Simulation summary

According to PBEsol, a neutral Sb-on-Hf antisite (4-fold site) in Hf5Sb3 (Fmmm) (32-atom cell, Hf-rich) has a ΔEf of 4.70 eV.

At the PBEsol level, a (100)-oriented slab of In₃Zn₂ (≈11 Å thick, In → Ga substitution at the outermost In sites) shows an avg. NN distance rNN of 2.714 angstrom, a vertical height h between the lowest and highest atoms of 8.849 angstrom and a nearest-neighbour separation between a substitutional atom and the host film of 2.753 angstrom.

According to r2SCAN+rVV10, a ruthenium substitutional on rhodium (Ru_Rh) in RhWV₂ (No. 123) (site fraction 1/8) has an electronic density of states near the Fermi level (within about 0.4 eV) of 0.990 states/eV per atom.

At the r2SCAN level, a cobalt substitutional on iron (CoFe) in Ni₅FeP (No. 123) (site fraction 1/4) shows an a of 3.554 angstrom, a c of 6.191 angstrom, an average of the 12 shortest interatomic distances from the doping site of 2.509 angstrom and a relative change in volume per atom of -0.288 %.

Experiment gives ZnO (wurtzite, P63mc) an electron affinity of 4.35 eV. At the LDA level, the (110) surface of ZnO (I4/m) (11.6 Å film) shows an EA of 4.75 eV.

At the M06-2X level, neutral oxygen at an interstitial site (Oᵢ) in TiHf₃S₄Se₄ (No. 164) (periodic cell with 36 atoms) shows a computed largest spacing between adjacent energy levels near the Fermi level of 2.867 eV and a computed E_LUMO − E_HOMO of 2.867 eV.

At the GAM level, a germanium substitutional on aluminum (GeAl) in AlZn₂Pt (No. 194) (site fraction 1/8) shows an energy of substitution of 0.10 eV.

At the PBEsol level, a neutral Cu vacancy in Ba2CuGeSi2 (Fmmm) (24-atom cell, from the pure elements) shows a ΔEf of 1.05 eV.

At the LAK level, the (100) surface of LaBS₃ (No. 11) (film 10.0 angstroms in thickness) shows an EA of 3.79 eV.

In the lab, RuLaBa2O6 (P-1) shows an ordered moment of 1.96 μB (powder, for Ru, neutron diffraction). At the SOGGA level, RuLaBa₂O₆ (No. 225) (remark: not the ground state) shows a maximum site-projected spin moment of 1.944 μB.

According to v2-sregTM, PdIrNb₂ (No. 123) has an electronic density of states near the Fermi level (within about 0.2 eV) of 0.788 states/eV per atom and a Fermi velocity averaged over the Fermi surface of 5.119 10⁵ m/s.

At the PBEsol level, PdF3 (R-3c) shows an electronic density of states near the Fermi level (within about 0.4 eV) of 0.552 states/eV per atom.

According to EAM (force field), Al₆Co₅Fe (No. 65) has a G_Hill of 30.50 GPa, an E_Hill of 84.84 GPa, a ν (Hill average) of 0.391, a polycrystalline P-wave velocity of 5.607 km s⁻¹, a polycrystalline transverse sound velocity of 2.375 km s⁻¹ and a Debye temperature from elastic constants of 339.0 K.

At the vdW-DF level, a titanium substitutional on chromium (TiCr) (site 1 of 2) in Cr₃Se₄ (No. 2) (site fraction 1/12) (remark: doubtful: it includes the strain energy of another functional's geometry) shows an energy of substitution of -1.21 eV.

At the PBEsol level, a sodium substitutional on titanium (NaTi) in tetragonal strontium titanium oxide (site fraction 1/8) (remark: doubtful: the moment doesn't fit the electron count, so bands are partly filled on this k-mesh) shows a net spin magnetic moment per cell of 1.45 μB and a maximum site-projected spin moment of 0.202 μB.

At the vdW-DF3-opt1 level, the (11-20) surface of YTaN2 (P63/mmc) (7.9 Å film) shows a vacuum work function of 3.40 eV.